First-principles data

According to G0W0 from r²SCAN, Cs₂V₄O₁₁ in Pmm2 has a least direct gap by G0W0 from r2SCAN of 4.40 eV and an excess of the least direct gap over the band gap by G0W0 from r2SCAN of 0.10 eV.

At the G0W0 from r²SCAN level, Mg₄ScO₄N in I4/mmm shows a least direct gap by G0W0 from r2SCAN of 2.70 eV and an excess of the least direct gap over the band gap by G0W0 from r2SCAN of 0.00 eV.

According to G0W0 from r²SCAN, Li₃Mg₄TaO₈ in Cm has a least direct gap by G0W0 from r2SCAN of 5.96 eV and an excess of the least direct gap over the band gap by G0W0 from r2SCAN of 0.00 eV.

At the G0W0 from r²SCAN level, K₂PdS₂ in Immm (start: r²SCAN) shows a least direct gap by G0W0 from r2SCAN of 3.04 eV and an excess of the least direct gap over the band gap by G0W0 from r2SCAN of 0.52 eV.

Measurements on BeTe (F-43m) find a smallest direct gap of 4.2 eV. According to G0W0 from r²SCAN, B3 BeTe has a least direct gap by G0W0 from r2SCAN of 5.07 eV and an excess of the least direct gap over the band gap by G0W0 from r2SCAN of 1.82 eV.

According to G0W0 from r²SCAN, NaAgNb2O6 in R3 has a least direct gap by G0W0 from r2SCAN of 3.95 eV and an excess of the least direct gap over the band gap by G0W0 from r2SCAN of 0.12 eV.

According to G0W0 from r²SCAN, Ca3SbN in Pm-3m (start: r²SCAN) has a least direct gap by G0W0 from r2SCAN of 1.49 eV and an excess of the least direct gap over the band gap by G0W0 from r2SCAN of 0.00 eV.

According to G0W0 from r²SCAN, Zr₂HS₃Br₃ in Cm has a least direct gap by G0W0 from r2SCAN of 3.21 eV and an excess of the least direct gap over the band gap by G0W0 from r2SCAN of 0.08 eV.

According to G0W0 from r²SCAN, BaTiO₂F₂ in Cc has a least direct gap by G0W0 from r2SCAN of 5.67 eV and an excess of the least direct gap over the band gap by G0W0 from r2SCAN of 0.06 eV.

According to G0W0 from r²SCAN, Zr₃I₂Br₄ in Cm (start: r²SCAN) has a least direct gap by G0W0 from r2SCAN of 1.63 eV and an excess of the least direct gap over the band gap by G0W0 from r2SCAN of 0.54 eV.

At the G0W0 from r²SCAN level, LaTeCl in P4/nmm (start: r²SCAN) shows a least direct gap by G0W0 from r2SCAN of 1.62 eV and an excess of the least direct gap over the band gap by G0W0 from r2SCAN of 0.00 eV.

According to G0W0 from r²SCAN, CaBe₂As₂ in P3̄m1 has a least direct gap by G0W0 from r2SCAN of 2.62 eV and an excess of the least direct gap over the band gap by G0W0 from r2SCAN of 0.91 eV.

Experiment gives Lu2ZnS4 (Pnma) a band gap of 3.7 eV (olivine type). According to G0W0 from r²SCAN, olivine Lu₂ZnS₄ has a least direct gap by G0W0 from r2SCAN of 3.92 eV and an excess of the least direct gap over the band gap by G0W0 from r2SCAN of 0.00 eV.

According to G0W0 from r²SCAN, Cs2HgI2F2 in I4/mmm (start: r²SCAN) has a least direct gap by G0W0 from r2SCAN of 4.36 eV and an excess of the least direct gap over the band gap by G0W0 from r2SCAN of 0.46 eV.

According to G0W0 from r²SCAN, KAuSe₂ in P4/mbm has a least direct gap by G0W0 from r2SCAN of 2.13 eV and an excess of the least direct gap over the band gap by G0W0 from r2SCAN of 0.32 eV.

According to G0W0 from r²SCAN, K₂Te₂ in P6̄2m (start: r²SCAN) has a least direct gap by G0W0 from r2SCAN of 2.71 eV and an excess of the least direct gap over the band gap by G0W0 from r2SCAN of 0.71 eV.

In experiments on CdIn2Te4 (I-4), the smallest direct gap is 1.25 eV (293 K, unpolarized, optical absorption). According to G0W0 from r²SCAN, defect stannite CdIn₂Te₄ (start: r²SCAN) has a least direct gap by G0W0 from r2SCAN of 1.58 eV and an excess of the least direct gap over the band gap by G0W0 from r2SCAN of 0.00 eV.

According to G0W0 from r²SCAN, CsTaB2O6 in Pmn21 (start: r²SCAN) has a least direct gap by G0W0 from r2SCAN of 6.26 eV and an excess of the least direct gap over the band gap by G0W0 from r2SCAN of 0.39 eV.

According to G0W0 from r²SCAN, Bi₃O₂SCl₃ in P4mm (start: r²SCAN) has a least direct gap by G0W0 from r2SCAN of 1.76 eV and an excess of the least direct gap over the band gap by G0W0 from r2SCAN of 0.00 eV.

At the G0W0 from r²SCAN level, Li₈PbO₆ in R3̄ (start: r²SCAN) shows a least direct gap by G0W0 from r2SCAN of 5.09 eV and an excess of the least direct gap over the band gap by G0W0 from r2SCAN of 0.12 eV.

At the G0W0 from r²SCAN level, Li3AsSe4 in I-42m shows a least direct gap by G0W0 from r2SCAN of 3.08 eV and an excess of the least direct gap over the band gap by G0W0 from r2SCAN of 0.00 eV.

According to G0W0 from r²SCAN, Sr₃SnSe₄ in R3m (start: r²SCAN) has a least direct gap by G0W0 from r2SCAN of 1.68 eV and an excess of the least direct gap over the band gap by G0W0 from r2SCAN of 0.00 eV.

According to G0W0 from r²SCAN, HgGaBSe₄ in I4̄ has a least direct gap by G0W0 from r2SCAN of 2.36 eV and an excess of the least direct gap over the band gap by G0W0 from r2SCAN of 0.00 eV.

In experiments on LiZnN (F-43m), the band gap is 1.98 eV (photoacoustic spectroscopy). At the G0W0 from r²SCAN level, LiZnN in F4̄3m (start: r²SCAN) shows a least direct gap by G0W0 from r2SCAN of 1.92 eV and an excess of the least direct gap over the band gap by G0W0 from r2SCAN of 0.00 eV.